Calculated properties

[PBE] CdSb4 (#14), (001) face, 4.5 Å thick layer: ionisation energy = 4.24 eV
[PET-OMAD-S (machine-learned potential)] TiTaSi4 (F222): average volume per atom = 14.1 Å3/atom
[EAM (force field)] NiFe (#166), (11-20) face, 8.7 Å thick layer: γ_surf = 1.85 J m⁻²
[PBEsol] eta carbide (Fe2C): lattice parameter a = 4.246 Å, length of lattice vector b = 4.608 Å, unit-cell edge length c = 2.793 Å, crystal density = 7.519 g/cm³, average distance from each atom to its closest neighbor = 1.896 Å, shortest interatomic distance = 1.896 Å [experimental value: Fe2C (Pnnm): a = 4.318 Å (nanostructure, quoted experiment, on the paper's own axes); Fe2C (phase not stated): density = 7.185 g/cm³ (X-ray)]
[MACE-MPA-0+D3(BJ) (machine-learned potential)] ordered Hf0.5Ti0.5O2 (#4), neutral Ti_Hf center, 24-site supercell, all Δμ = 0 relative to the elemental phases: formation enthalpy = 1.87 eV
[PBEsol] gold (#229), (110) face, 9.2 Å thick layer: work function Φ = 5.25 eV [experimental value: Au (fcc, Fm-3m): work function = 5.2 eV (single crystal, (110) face)]
[PBEsol] silver, (0001)-oriented slab, thickness: approx. 12 Å: work function Φ = 4.56 eV
[HSE06@PBE] ordered In0.75Al0.125Ga0.125P (#6): computed band-gap energy = 1.53 eV
[CHGNet 0.3.0 (machine-learned potential)] In3AlN4 (P3m1), (11-20) surface, 5.1 Å film: γ_surf = 0.77 J m⁻²
[r²SCAN] TiTaAl4 (#10), (100) face, 18.1 Å thick layer: work function Φ = 4.16 eV
[r²SCAN] Ge2Si (#8), neutral Si_Ge center (next to 4 Ge), 30-atom cell, Ge-rich growth conditions (remark: doubtful: it includes the strain energy of another functional's geometry): formation enthalpy = 0.03 eV
[PBE] SnSb, (100) film, about 15 Å thick, with Pb for the outermost Sn: work function Φ = 3.99 eV
[PBE] Cs2Ni3Se4 (#69), (110) face, 5.4 Å thick layer: average distance from each atom to its closest neighbor = 2.565 Å, geometric slab thickness excluding atomic radii = 5.453 Å, shortest interatomic distance = 2.194 Å
[HSE06@PBE] TaNbO5 (#31): computed band-gap energy = 3.93 eV
[r2SCAN+D3(BJ)] CuPt-ordered InAs0.5Sb0.5, (11-20) face, 8.9 Å thick layer: computed band-gap energy = 1.00 eV [experimental value: InAs0.5Sb0.5 (alloy, zinc blende, F-43m): band gap = 0.11 eV (film, 5 K, magneto-infrared transmission)]
[PBEsol] orthorhombic zinc silicon nitride (#33), (010) face, 9.4 Å thick layer: electron affinity = 3.60 eV
[PBE+D3(BJ)] tantalum diselenide (#194), two-dimensional crystal, 1 monolayer: work function Φ = 5.35 eV [experimental value: TaSe2 (P63/mmc): work function = 5.5 eV (film, 4 layers, in-situ ultraviolet photoemission)]
[PBEsol] WRe (#65): lattice parameter a = 3.115 Å, length of lattice vector b = 4.435 Å, unit-cell edge length c = 4.395 Å
[LAK] Al4GeO8 (C2/m): harmonic mean of the directional hole effective masses = 4.851 mₑ
[PBE] InGa2Al2Sb5 (R3m), Ge substituting for Sb (next to 1 Al and 3 Ga), 1 in 20: substitution energy E_sub = 0.65 eV
[optB88-vdW] BiTaS4 (P-6m2), Pb substituting for Bi, 1 in 4: density of states within about 0.4 eV of the Fermi energy = 0.633 states/eV per atom
[HSE06] Hf2Zr2S4TeSe3, sheet (remark: doubtful: it includes the strain energy of another functional's geometry): enthalpy of mixing from the two-dimensional end members HfZrS2Se2 and HfZrS2Te2 of the same structure type = -1.109 meV/atom
[PBEsol] HfSnO4 (Cmmm), (100) surface, 13.5 Å film: ionisation energy = 7.52 eV
[PBE] HfSiC2 (R3m), (11-20) surface, 8.2 Å film: electron affinity = 2.98 eV